Computed values

r2SCAN+D3(BJ) run on Cl3F [Cmc21] finished: theoretical band gap = 2.62 eV
DD-PBE0 run on Ga4TeSe2S [Cm] finished: theoretical band gap = 1.62 eV
SOGGA11-X run on Zn2CdSe2Te [Cmc2_1] finished: theoretical band gap = 3.74 eV
PBEsol run on InAu2ZnGa [P3m1] finished: theoretical band gap = 0.00 eV
HSE06 run on Sr4Mg4Si3Ge [Pm] finished: theoretical band gap = 0.36 eV
HISS run on Sn2Ca [P-3m1], uniaxial [11-20] strain of +4.5%, laterally clamped finished: theoretical band gap = 0.00 eV
PBEsol run on AlZnMg6 [Amm2] finished: theoretical band gap = 0.00 eV
HSE06 run on MnFrBr2Cl [Cmcm] (remark: not the ground state) finished: theoretical band gap = 4.02 eV
HSE12 run on Ga2InNAs2 [Cm] finished: theoretical band gap = 0.00 eV
HSEsol run on ZnNaAs [P6_3/mmc] finished: theoretical band gap = 1.24 eV
HSE06 run on Ti4NbWAl6 [C2/m] finished: theoretical band gap = 0.00 eV
PBEsol run on B1 scandium(III) nitride, uniaxially strained by +1.5% along [111] finished: theoretical band gap = 0.00 eV [observed: unstrained ScN (rock salt, Fm-3m): band gap = 1.2 eV (ARPES)]
DD-RSH-CAM run on W4S6TeSe [Cm] finished: theoretical band gap = 1.59 eV
WC run on AgPdHfSi2 [I-4m2], with the lattice vectors of HfPdCuSi2 finished: theoretical band gap = 0.00 eV
r2SCAN run on FeCr3W2 [Amm2] finished: theoretical band gap = 0.00 eV
HISS run on InPt2F8 [C2/m], (010) biaxial strain, ε = +3% finished: theoretical band gap = 0.00 eV
GFN1-xTB (tight binding) run on B2NP [P3m1], +3% (11-20) biaxial strain, out-of-plane dimension fixed finished: theoretical band gap = 0.50 eV
HSE06 run on HfTiSi [Ima2] finished: theoretical band gap = 0.00 eV
vdW-DF-cx run on Cd2Rh3Sb [P-3m1], with the lattice vectors of Rh3Zn2Sb finished: theoretical band gap = 0.00 eV
r2SCANh run on InKP2S6 [Imm2] finished: theoretical band gap = 2.23 eV
BLYP run on TaBa2O4 [I4/mmm], at 2 gigapascals finished: theoretical band gap = 0.00 eV
WC run on AgCuMg2Sb2 [P-4m2] finished: theoretical band gap = 0.00 eV
mBEEF run on Al2AgCuTe4 [I-4] finished: theoretical band gap = 1.61 eV
r2SCAN run on Mg2Sb2O7 [C2/m] finished: theoretical band gap = 3.01 eV
HISS run on PbInSb2 [R-3m] finished: theoretical band gap = 0.00 eV
PBEsol run on gadolinium nickel borocarbide [I4/mmm] finished: theoretical band gap = 0.00 eV
DD-RSH-CAM run on Cd2SrC3N6 [C2/m] finished: theoretical band gap = 4.78 eV
r2SCAN run on AlNbHf2 [P4/mmm], with the lattice vectors of Hf2ZrAl finished: theoretical band gap = 0.00 eV
optPBE-vdW run on CdPb5Se6 [C2/m] finished: theoretical band gap = 0.89 eV
LAK run on SnAu7 [Fm-3m], with the lattice vectors of Pt7Sn finished: theoretical band gap = 0.00 eV
GW (G0W0@HSE06) run on Zn3Hg2MgS6 [P3m1], at 1 gigapascals finished: theoretical band gap = 2.20 eV
HSE06 run on potassium metaniobate [P4mm] finished: theoretical band gap = 2.95 eV